Computed values

| compound | space group | case | experimental value | theory | remark | result |
|---|---|---|---|---|---|---|
| Cs2F4OTe | Cmcm, no. 63 | - | - | DFT-HSE06 | - | theoretical largest spacing between adjacent energy levels near the Fermi level 6.665 eV; theoretical energy gap between occupied and unoccupied states 6.665 eV |
| Al4PAsSb2 | R3m | neutral Al vacancy (next to 1 P and 3 Sb), 32-atom cell | - | DFT-HSE06 | - | theoretical largest spacing between adjacent energy levels near the Fermi level 0.697 eV; theoretical energy gap between occupied and unoccupied states 0.000 eV |
| RbCu2VS4 | Ama2 | Tl substituting for Rb, 1 in 4 | undoped RbCu2VS4 (Ama2): band gap = 1.45 eV (optical measurement) | DSH | - | theoretical largest spacing between adjacent energy levels near the Fermi level 3.220 eV; theoretical energy gap between occupied and unoccupied states 3.220 eV |
| AsGa2In5P6 | R3m, no. 160 | neutral P self-interstitial (P_i), 42 atoms per supercell | - | DFT-HSE06 | - | theoretical largest spacing between adjacent energy levels near the Fermi level 0.335 eV; theoretical energy gap between occupied and unoccupied states 0.000 eV |
| TeZn | Pmmn, no. 59 | In atom occupying a Zn lattice site (In_Zn) (site 1 of 2), 1 out of 12 | undoped TeZn (zincblende, F-43m): band gap = 2.3 eV | DD-r²SCANH | - | theoretical largest spacing between adjacent energy levels near the Fermi level 1.347 eV; theoretical energy gap between occupied and unoccupied states 0.000 eV |
| InGaZnO4 | R3m | Pt substituting for In, 1 in 4 | undoped InGaZnO4 (R-3m): band gap = 3.5 eV (single crystal) | DFT-HSE06 | doubtful: the moment doesn't fit the electron count, so bands are partly filled on this k-mesh | theoretical largest spacing between adjacent energy levels near the Fermi level 2.782 eV; theoretical energy gap between occupied and unoccupied states 0.000 eV; net spin magnetisation per cell 0.750 Bohr magnetons; max. atomic spin moment ms 0.493 Bohr magnetons |
| chalcopyrite As2SiZn | - | Sb atom occupying a Zn lattice site (Sb_Zn), 1 out of 16 | undoped As2SiZn (chalcopyrite, I-42d): band gap = 1.7 eV (298 K) | DFT-r2SCAN | - | theoretical largest spacing between adjacent energy levels near the Fermi level 0.297 eV; theoretical energy gap between occupied and unoccupied states 0.000 eV |
| ordered GaSe0.375S0.625 | P1, no. 1 | neutral S antisite on the Se site (S_Se) (site 1 of 3), 32 atoms per supercell | - | r²SCAN+D3(BJ) | - | theoretical largest spacing between adjacent energy levels near the Fermi level 1.769 eV; theoretical energy gap between occupied and unoccupied states 1.769 eV |